Relaxed structures from a DFT study of interstitial H in ZnSe (F-43m)

They can include metastable forms, forms that only their symmetry keeps from distorting, and reference structures, such as a clean host or a free molecule. Many lattices were held, and may come from another functional.

A supercell with the defect (1 H, 108 Se and 108 Zn atoms, charge +1), relaxed in r2SCAN:
217
Lattice="0 17.0006 0 -17.0006 0 0 0 0 17.0006" pbc="T T T"
Zn -5.669 0.002 0.004
Zn -8.491 2.833 0.003
Zn -14.195 2.871 0.007
Zn -2.849 2.851 0.005
Zn -11.333 5.676 0.003
Zn -5.671 5.67 0.002
Zn -0.011 5.683 0.011
Zn -14.163 8.497 0.004
Zn -8.499 8.499 0.001
Zn -2.843 8.496 0.002
Zn -11.32 11.322 0.005
Zn -5.674 11.328 0.002
Zn -0.005 11.298 0.006
Zn -8.487 14.157 0.01
Zn -2.862 14.155 0.005
Zn -11.296 16.976 0.006
Zn -0.116 0.08 0.115
Zn -14.083 14.052 0.113
Se -15.579 1.425 1.425
Se -9.916 1.419 1.416
Se -4.25 1.418 1.417
Se -12.749 4.251 1.415
Se -7.082 4.251 1.418
Se -1.417 4.253 1.418
Se -15.583 7.087 1.42
Se -9.916 7.085 1.417
Se -4.254 7.082 1.419
Se -12.747 9.916 1.416
Se -7.087 9.915 1.418
Se -1.425 9.906 1.425
Se -4.261 12.742 1.425
Se -9.916 12.751 1.417
Se -12.743 15.591 1.424
Se -7.082 15.585 1.419
Se -15.6 12.71 1.452
Se -1.453 15.56 1.454
Zn -8.496 0.001 2.837
Zn -11.333 2.835 2.836
Zn -5.668 2.836 2.836
Zn -0.005 2.851 2.85
Zn -14.165 5.672 2.836
Zn -8.499 5.669 2.833
Zn -2.838 5.67 2.838
Zn -11.328 8.499 2.836
Zn -5.671 8.499 2.836
Zn -0.002 8.495 2.843
Zn -8.5 11.33 2.837
Zn -2.84 11.327 2.84
Zn -11.32 14.163 2.847
Zn -5.673 14.165 2.841
Zn -14.17 -0.001 2.851
Zn -2.86 0.006 2.86
Zn -14.156 11.303 2.862
Zn -0.004 14.155 2.863
Se -12.75 1.417 4.25
Se -7.083 1.419 4.25
Se -9.917 4.251 4.246
Se -12.748 7.085 4.249
Se -1.417 1.418 4.251
Se -15.581 4.257 4.253
Se -4.251 4.25 4.251
Se -7.085 7.083 4.251
Se -1.419 7.082 4.254
Se -15.587 9.907 4.263
Se -9.917 9.917 4.251
Se -4.254 9.914 4.254
Se -7.087 12.748 4.253
Se -1.424 12.742 4.261
Se -12.749 12.751 4.251
Se -15.585 15.582 4.254
Se -9.913 15.587 4.252
Se -4.261 15.58 4.261
Zn -11.329 0.002 5.667
Zn -5.671 0.004 5.671
Zn -0.004 0.002 5.67
Zn -14.165 2.839 5.666
Zn -8.498 2.839 5.665
Zn -2.836 2.837 5.668
Zn -11.329 5.67 5.663
Zn -5.667 5.668 5.667
Zn -0.002 5.67 5.671
Zn -14.162 8.497 5.673
Zn -8.499 8.501 5.668
Zn -2.836 8.499 5.671
Zn -11.33 11.332 5.668
Zn -5.669 11.332 5.669
Zn -0.002 11.327 5.674
Zn -14.165 14.164 5.67
Zn -8.499 14.166 5.669
Zn -2.841 14.164 5.673
Se -15.583 1.42 7.079
Se -9.915 1.421 7.08
Se -4.25 1.419 7.083
Se -12.747 4.253 7.079
Se -7.083 4.252 7.083
Se -1.418 4.251 7.082
Se -15.585 7.087 7.082
Se -9.916 7.085 7.082
Se -4.251 7.083 7.085
Se -12.747 9.918 7.083
Se -7.084 9.917 7.084
Se -1.419 9.915 7.087
Se -15.582 12.748 7.082
Se -9.916 12.749 7.082
Se -4.253 12.748 7.087
Se -12.747 15.585 7.08
Se -7.081 15.583 7.081
Se -1.419 15.585 7.081
Zn -14.157 0.01 8.483
Zn -8.486 0.009 8.485
Zn -2.837 0.001 8.496
Zn -11.324 2.844 8.491
Zn -5.666 2.838 8.498
Zn -0.003 2.833 8.491
Zn -14.157 5.68 8.486
Zn -8.496 5.673 8.496
Zn -2.834 5.669 8.499
Zn -11.328 8.503 8.498
Zn -5.668 8.501 8.499
Zn -0.001 8.499 8.499
Zn -14.166 11.33 8.496
Zn -8.499 11.333 8.499
Zn -2.837 11.33 8.5
Zn -11.332 14.165 8.491
Zn -5.669 14.166 8.499
Zn -0.01 14.157 8.486
Se -12.745 1.423 9.911
Se -7.081 1.42 9.914
Se -1.416 1.418 9.916
Se -15.593 4.273 9.893
Se -9.914 4.255 9.913
Se -4.247 4.251 9.916
Se -12.747 7.088 9.914
Se -7.082 7.085 9.916
Se -1.418 7.085 9.916
Se -15.581 9.916 9.913
Se -9.917 9.921 9.917
Se -4.251 9.917 9.917
Se -7.082 12.749 9.916
Se -12.749 12.751 9.915
Se -1.417 12.751 9.916
Se -15.582 15.586 9.893
Se -9.894 15.576 9.894
Se -4.252 15.587 9.913
Zn -11.279 0.008 11.279
Zn -5.667 0.002 11.328
Zn -8.491 2.844 11.324
Zn -2.837 2.835 11.333
Zn -14.159 2.889 11.279
Zn -11.324 5.678 11.324
Zn -5.663 5.67 11.329
Zn -0.003 5.676 11.332
Zn -14.166 8.501 11.328
Zn -8.498 8.503 11.328
Zn -2.836 8.499 11.328
Zn -11.333 11.331 11.332
Zn -5.668 11.332 11.33
Zn -0.005 11.322 11.32
Zn -14.193 14.16 11.294
Zn -8.491 14.165 11.332
Zn -2.847 14.162 11.32
Zn -0.006 16.976 11.296
Se -9.912 1.423 12.745
Se -4.25 1.418 12.75
Se -15.607 1.461 12.707
Se -12.745 4.257 12.745
Se -7.079 4.253 12.747
Se -1.415 4.251 12.748
Se -15.583 7.087 12.746
Se -9.914 7.088 12.747
Se -4.25 7.085 12.748
Se -12.749 9.917 12.749
Se -7.083 9.918 12.747
Se -1.416 9.915 12.747
Se -15.576 12.743 12.742
Se -9.915 12.751 12.748
Se -4.251 12.751 12.749
Se -12.704 15.556 12.703
Se -7.08 15.585 12.747
Se -1.424 15.591 12.743
Zn -13.746 0.413 13.747
Zn -0.116 14.051 14.084
Zn -8.484 0.01 14.157
Zn -2.851 -0.001 14.17
Zn -5.666 2.839 14.165
Zn -11.28 2.889 14.159
Zn -0.007 2.872 14.193
Zn -14.158 5.684 14.158
Zn -8.487 5.68 14.158
Zn -2.836 5.672 14.165
Zn -11.328 8.501 14.166
Zn -5.673 8.497 14.163
Zn -0.004 8.497 14.164
Zn -14.168 11.315 14.168
Zn -8.496 11.33 14.166
Zn -2.861 11.303 14.156
Zn -11.293 14.16 14.192
Zn -5.67 14.164 14.165
H -14.957 16.219 14.954
Se -7.079 1.42 15.583
Se -1.424 1.426 15.578
Se -12.707 1.461 15.608
Se -15.583 4.275 15.583
Se -9.894 4.273 15.593
Se -4.253 4.257 15.581
Se -12.746 7.087 15.583
Se -7.082 7.087 15.585
Se -1.42 7.087 15.583
Se -15.582 9.91 15.583
Se -9.913 9.916 15.581
Se -4.263 9.907 15.587
Se -12.741 12.743 15.575
Se -7.082 12.749 15.582
Se -1.452 12.709 15.602
Se -9.894 15.586 15.582
Se -4.254 15.582 15.585
Se -15.806 15.362 15.805

A supercell with the defect (1 H, 32 Se and 32 Zn atoms, charge +1), relaxed in HSE06 with r2SCAN's correction to the forces for the k-mesh:
65
Lattice="0 11.401 0 -11.401 0 0 0 0 11.401" pbc="T T T"
Zn -8.573 2.884 0.002
Zn -2.854 2.853 0.006
Zn -5.696 5.697 0.006
Zn -0.011 5.683 0.011
Zn -2.868 8.542 0.011
Zn -5.667 11.379 0.002
Zn -0.113 0.084 0.112
Zn -8.469 8.439 0.112
Se -9.966 1.438 1.425
Se -4.276 1.429 1.421
Se -7.123 4.277 1.421
Se -1.429 4.271 1.429
Se -4.28 7.123 1.429
Se -7.114 9.987 1.425
Se -9.991 7.096 1.456
Se -1.456 9.963 1.456
Zn -8.544 0.008 2.85
Zn -5.696 2.856 2.847
Zn -2.864 0.014 2.863
Zn -0.007 2.854 2.854
Zn -8.538 5.689 2.864
Zn -2.854 5.698 2.854
Zn -5.698 8.545 2.853
Zn -0.011 8.54 2.868
Se -7.12 1.432 4.27
Se -1.422 1.429 4.275
Se -9.985 4.289 4.262
Se -4.274 4.277 4.273
Se -7.122 7.13 4.276
Se -1.429 7.122 4.28
Se -9.972 9.982 4.254
Se -4.262 9.967 4.262
Zn -5.653 0.007 5.651
Zn -8.544 2.898 5.652
Zn -2.848 2.857 5.695
Zn -5.694 5.703 5.695
Zn -0.006 5.698 5.697
Zn -8.574 8.548 5.666
Zn -2.854 8.545 5.697
Zn -0.004 11.379 5.667
Se -4.271 1.432 7.119
Se -9.996 1.471 7.08
Se -7.12 4.281 7.119
Se -1.422 4.276 7.123
Se -9.966 7.126 7.114
Se -4.275 7.129 7.123
Se -7.08 9.955 7.079
Se -1.425 9.986 7.114
Zn -8.119 0.43 8.119
Zn -2.85 0.008 8.543
Zn -5.654 2.898 8.543
Zn -8.543 5.702 8.543
Zn -2.864 5.687 8.539
Zn -0.113 8.438 8.47
Zn -0.002 2.885 8.572
Zn -5.667 8.548 8.573
H -9.364 10.586 9.363
Se -1.425 1.438 9.965
Se -7.08 1.471 9.996
Se -9.971 4.297 9.971
Se -4.263 4.288 9.985
Se -7.113 7.126 9.966
Se -1.456 7.095 9.992
Se -4.255 9.981 9.97
Se -10.209 9.744 10.209

A supercell with the defect (1 H, 32 Se and 32 Zn atoms, charge +1), relaxed in PBEsol with r2SCAN's correction to the forces for the k-mesh:
65
Lattice="0 11.2805 0 -11.2805 0 0 0 0 11.2805" pbc="T T T"
Zn -2.824 2.822 0.007
Zn -8.485 2.854 0.005
Zn -5.638 5.636 0.007
Zn -0.011 5.624 0.011
Zn -2.837 8.449 0.011
Zn -5.607 11.256 0.005
Zn -0.101 0.076 0.101
Zn -8.384 8.359 0.101
Se -9.86 1.423 1.412
Se -4.23 1.414 1.408
Se -7.047 4.231 1.408
Se -1.414 4.226 1.414
Se -9.885 7.022 1.438
Se -4.234 7.046 1.414
Se -7.038 9.881 1.412
Se -1.438 9.855 1.438
Zn -8.453 0.008 2.821
Zn -2.833 0.011 2.833
Zn -5.635 2.825 2.819
Zn -0.007 2.822 2.824
Zn -8.449 5.627 2.833
Zn -2.824 5.636 2.824
Zn -0.011 8.449 2.837
Zn -5.638 8.454 2.824
Se -7.044 1.417 4.225
Se -1.408 1.414 4.23
Se -9.879 4.242 4.219
Se -4.229 4.232 4.229
Se -1.414 7.046 4.234
Se -7.047 7.053 4.23
Se -9.865 9.875 4.208
Se -4.219 9.862 4.219
Zn -5.6 0.008 5.6
Zn -2.819 2.825 5.635
Zn -8.453 2.86 5.6
Zn -5.635 5.641 5.635
Zn -0.007 5.636 5.638
Zn -8.485 8.455 5.607
Zn -2.824 8.454 5.638
Zn -0.005 11.256 5.607
Se -4.225 1.417 7.044
Se -9.901 1.456 7.005
Se -7.044 4.235 7.044
Se -1.408 4.231 7.047
Se -9.86 7.048 7.038
Se -4.23 7.053 7.047
Se -7.005 9.84 7.005
Se -1.412 9.881 7.038
Zn -8.053 0.407 8.053
Zn -2.833 5.627 8.449
Zn -0.101 8.359 8.384
Zn -2.82 0.008 8.453
Zn -5.6 2.86 8.453
Zn -0.005 2.854 8.485
Zn -8.453 5.64 8.453
Zn -5.607 8.455 8.485
H -9.223 10.517 9.223
Se -1.412 1.423 9.86
Se -7.005 1.456 9.901
Se -4.219 4.242 9.879
Se -9.865 4.253 9.865
Se -7.038 7.048 9.86
Se -1.438 7.022 9.885
Se -4.208 9.875 9.865
Se -10.087 9.654 10.087
